{"formula": "trigonal HfNb₂N₃", "sg": "P3̄m1", "case": "under 7.5 GPa pressure", "xc": "r2SCAN meta-GGA", "length of lattice vector a [Å]": 3.115, "c lattice constant [Å]": 7.665, "density [g/cm3]": 10.48, "mean distance to the closest neighbouring atom [Å]": 2.198, "d_min(Nb–first shell) [Å]": 2.198, "longest Nb–X distance (X = first-shell neighbor) [Å]": 2.222}
{"formula": "trigonal SiGe", "sg": "P3m1", "xc": "DFT (PBEsol)", "length of lattice vector a [Å]": 3.914, "c lattice constant [Å]": 12.92, "density [g/cm3]": 3.903, "mean distance to the closest neighbouring atom [Å]": 2.392, "d_min(Ge–first shell) [Å]": 2.401, "longest Ge–X distance (X = first-shell neighbor) [Å]": 2.463}
{"formula": "rhombohedral NaLiSb₂F₁₂", "sg": "R3̄m", "xc": "DFT (PBEsol)", "length of lattice vector a [Å]": 5.679, "c lattice constant [Å]": 28.69, "density [g/cm3]": 3.116, "mean distance to the closest neighbouring atom [Å]": 1.935}
{"formula": "W2MoC2Si", "sg": "Amm2", "xc": "DFT (PBE)", "length of lattice vector a [Å]": 2.841, "length of lattice vector b [Å]": 2.944, "c lattice constant [Å]": 17.62, "density [g/cm3]": 11.63, "mean distance to the closest neighbouring atom [Å]": 2.256, "d_min(W–first shell) [Å]": 2.189}
{"formula": "rhombohedral In₅Cl₉", "sg": "R3̄c", "case": "biaxial ε_∥ = -2.4%, (0001) plane", "xc": "DFT (PBEsol)", "length of lattice vector a [Å]": 11.94, "c lattice constant [Å]": 17.69, "density [g/cm3]": 4.072, "mean distance to the closest neighbouring atom [Å]": 2.657, "d_min(Cl–first shell) [Å]": 2.418, "longest Cl–X distance (X = first-shell neighbor) [Å]": 2.629, "experiment": "unstrained In5Cl9 (R-3c): a = 12.343, c = 17.831 Å (diffraction)"}
{"formula": "rhombohedral In₂SbCl", "sg": "R3̄m", "xc": "DFT (PBEsol)", "length of lattice vector a [Å]": 4.420, "c lattice constant [Å]": 20.18, "density [g/cm3]": 5.643, "mean distance to the closest neighbouring atom [Å]": 3.015}
{"formula": "Ni3Cu3Al2", "sg": "R3m", "case": "at 3 GPa", "xc": "r2SCAN meta-GGA", "length of lattice vector a [Å]": 3.997, "c lattice constant [Å]": 19.63, "density [g/cm3]": 7.719, "mean distance to the closest neighbouring atom [Å]": 2.430, "mean first-shell distance ⟨R⟩ for the Al site [Å]": 2.552}
{"formula": "orthorhombic PtPdSi₂", "sg": "Pmn2₁", "case": "+2% strain applied along the [010] axis", "xc": "DFT (PBE)", "length of lattice vector a [Å]": 3.528, "length of lattice vector b [Å]": 5.746, "c lattice constant [Å]": 6.047, "density [g/cm3]": 9.691, "mean distance to the closest neighbouring atom [Å]": 2.453, "d_min(Si–first shell) [Å]": 2.447}
{"formula": "cubic Mn₄PbCr₃O₁₂", "sg": "Im3̄", "xc": "PBE+U", "length of lattice vector a [Å]": 7.554}
{"formula": "Ga2NP", "sg": "P3m1", "case": "-0.75% uniaxial strain along [11-20]", "xc": "DFT (PBE)", "length of lattice vector a [Å]": 3.559, "c lattice constant [Å]": 17.65, "density [g/cm3]": 4.770, "mean distance to the closest neighbouring atom [Å]": 2.097, "d_min(N–first shell) [Å]": 1.965, "longest N–X distance (X = first-shell neighbor) [Å]": 2.134}
{"formula": "W2Mo2Se3Te5", "sg": "P3m1", "case": "-1% uniaxial strain along [0001]", "xc": "rev-vdW-DF2", "length of lattice vector a [Å]": 3.447, "c lattice constant [Å]": 27.14, "density [g/cm3]": 8.529, "mean distance to the closest neighbouring atom [Å]": 2.657, "d_min(Mo–first shell) [Å]": 2.561, "longest Mo–X distance (X = first-shell neighbor) [Å]": 2.724}
{"formula": "tetragonal PbTiO3", "sg": "P4mm", "case": "+0.5% biaxial strain in the (001) plane", "xc": "DFT (PBE)", "length of lattice vector a [Å]": 3.861, "c lattice constant [Å]": 4.710, "density [g/cm3]": 7.168, "mean distance to the closest neighbouring atom [Å]": 1.995, "d_min(Pb–first shell) [Å]": 2.491, "longest Pb–X distance (X = first-shell neighbor) [Å]": 2.491, "experiment": "unstrained PbTiO3 (P4mm): density = 7.9 g/cm³ (single crystal); unstrained PbTiO3 (tetragonal perovskite, P4mm): a = 3.902, c = 4.143 Å"}
{"formula": "karrooite (MgTi₂O₅)", "sg": "Cmcm", "case": "under 9 GPa pressure", "xc": "DFT (PBEsol)", "length of lattice vector a [Å]": 3.684, "length of lattice vector b [Å]": 9.549, "c lattice constant [Å]": 9.778, "density [g/cm3]": 3.863, "mean distance to the closest neighbouring atom [Å]": 1.862, "d_min(O–first shell) [Å]": 1.787, "experiment": "MgTi2O5 (Cmcm): a = 3.745, b = 9.728, c = 9.99 Å (diffraction, on the paper's own axes); MgTi2O5 (Cmcm) at ambient pressure: density = 3.66 g/cm³ (theoretical full density)"}
{"formula": "tetradymite-type Sb2SeTe2", "sg": "R-3m", "case": "+1.5% biaxial strain in the (0001) plane", "xc": "PBE+D3(BJ)", "length of lattice vector a [Å]": 4.251, "c lattice constant [Å]": 28.83, "density [g/cm3]": 6.380, "mean distance to the closest neighbouring atom [Å]": 3.001, "d_min(Sb–first shell) [Å]": 2.999, "longest Sb–X distance (X = first-shell neighbor) [Å]": 3.007, "experiment": "unstrained Sb2SeTe2 (tetradymite type, R-3m): a = 4.188, c = 29.937 Å"}
{"formula": "trigonal Ga₃PAs₂", "sg": "P3m1", "case": "biaxial ε_∥ = +1%, (0001) plane", "xc": "DFT (PBE)", "length of lattice vector a [Å]": 4.045, "c lattice constant [Å]": 9.770, "density [g/cm3]": 4.676, "mean distance to the closest neighbouring atom [Å]": 2.445, "d_min(P–first shell) [Å]": 2.389, "longest P–X distance (X = first-shell neighbor) [Å]": 2.450}
{"formula": "monoclinic YSc₂BN₄", "sg": "Cm", "case": "under 6 GPa pressure", "xc": "DFT (PBEsol)", "length of lattice vector a [Å]": 11.59, "length of lattice vector b [Å]": 3.136, "c lattice constant [Å]": 4.855, "density [g/cm3]": 4.626, "mean distance to the closest neighbouring atom [Å]": 1.849, "mean first-shell distance ⟨R⟩ for the Sc site [Å]": 2.124}